## ordered Mg₀.₂₅Cd₀.₇₅S₀.₇₅Se₀.₂₅ (P3m1, #156), +1.2% biaxial strain in the (0001) plane
hybrid DFT (HSE06) results
computed smallest valence-to-conduction band gap at the same k-point: 2.080 eV

## Ti₄MoCu₃ (P4/mmm, #123)
DFT (r2SCAN) results
formation energy: -0.11 eV/atom

## RbAsTe₂ (R3m, #160)
DFT (r2SCAN) results
computed VBM–CBM gap: 0.91 eV

## GeSi2 (I-4m2), +1.2% uniaxial strain along [001]
PET-OMAD-S (machine-learned potential) results
strain energy per atom: 0.851 meV per atom
axial stress under uniaxial loading (tensile positive): 1.111 GPa

## AgCu₂Al (Ama2, #40), on the lattice of AgCu2Sn
hybrid DFT (HSE06) results
computed VBM–CBM gap: 0.00 eV

## Ag₃BiSe₄ (C2/m, #12)
DFT (LDA) results
volume: 21.8 Å³/atom

## ReSn₂S₂Se₄ (P3m1, #156)
rVV10+SOC results
density of electronic states g(E) within roughly 0.2 eV on either side of the Fermi level: 0.402 states/eV per atom

## TaOCl₂Br (C2/m, #12)
r2SCAN+D3(BJ) results
lowest zone-center optical phonon frequency (negative if imaginary): 34.72 cm⁻¹

## Mo₆RuCu (Pm-3, #200)
hybrid DFT (HSE06) results
computed VBM–CBM gap: 0.00 eV

## PtPdSn₄ (P4/mmm, #123)
SOGGA results
density of electronic states g(E) within roughly 0.2 eV on either side of the Fermi level: 0.351 states/eV per atom

## MgIrCuGa (F-43m)
DFT (r2SCAN) results
density of electronic states g(E) within roughly 0.2 eV on either side of the Fermi level: 0.353 states/eV per atom
average Fermi velocity: 8.282 10⁵ m/s

## MgSbSe₂Br (C2/m, #12)
PET-OMat-S (machine-learned potential) results
lowest zone-center optical phonon frequency (negative if imaginary): 41.68 cm⁻¹
directionally averaged lattice thermal conductivity κL at room temperature: 1.165 W/(m K)
average lattice thermal conductivity of the isotopically pure crystal at room temperature: 1.173 W/(m K)

## Gd₃GaO (Pm-3m, #221), -3.6% uniaxial strain along [001]
DFT-PBEsol results
remark: not the ground state
density ρ: 9.111 g cm⁻³
mean nearest-neighbour (NN) spacing: 2.508 Å
shortest bond length from Gd to its first coordination sphere: 2.265 Å
maximum first-shell bond length around gadolinium: 2.368 Å
average transverse strain: 0.797 %

## V₆Mo₃Mn₂Cr (Cmmm, #65)
DFT (r2SCAN) results
bulk modulus K: 240 GPa

## Ta₂SbAsO₁₀ (P-4, #81)
DFT (r2SCAN) results
electron effective mass: 0.56 mₑ

## Sr₃GeN₃ (R-3, #148)
PET-MAD-S 1.6 (machine-learned potential) results
single-crystal elastic constant C44: 44.16 GPa
νH: 0.259
speed of sound (longitudinal, polycrystalline): 5.059 km/s
transverse wave speed cT in a polycrystalline solid: 2.884 km/s
Debye characteristic temperature from elastic data: 358.4 K

## RuWO₅ (Amm2, #38)
hybrid DFT (HSE06) results
remark: doubtful: it includes the strain energy of another functional's geometry
formation energy: -1.48 eV/atom

## B3NP2 (Imm2)
MACE-MPA-0 (machine-learned potential) results
remark: without LO-TO splitting
top zone-centre optical mode: 613 cm⁻¹

## Hf₂TiS₆ (P-3m1, #164)
DFT (LDA) results
remark: doubtful: the gap is so narrow that the bands may be crossed or inverted
computed VBM–CBM gap: 0.07 eV

## ZnGa₂Te₄ (R-3m, #166)
TM results
remark: doubtful: the gap is so narrow that the bands may be crossed or inverted
computed smallest valence-to-conduction band gap at the same k-point: 0.383 eV
measured: ZnGa2Te4 (defect chalcopyrite, I-4): band gap 1.35 eV (298 K, structure uncertain)

## SiP (P-3m1, #164)
DFT (LDA) results
volume: 19.4 Å³/atom
measured: SiP (Cmc21): volume 20.64 Å³/atom (293 K, diffraction)

## MoRu (Pmma)
optB88-vdW results
computed VBM–CBM gap: 0.00 eV
measured: Mo0.5Ru0.5 (alloy): band gap 0 eV (a metal, no gap)

## D022 VNi₃, +2.25% shear strain between [100] and [001]
MEAM (force field) results
lowest zone-center optical phonon frequency (negative if imaginary): 129.2 cm⁻¹

## ordered In₀.₂Al₀.₈Sb₀.₂As₀.₈ (R3m, #160)
DFT-PBEsol results
volume: 25.1 Å³/atom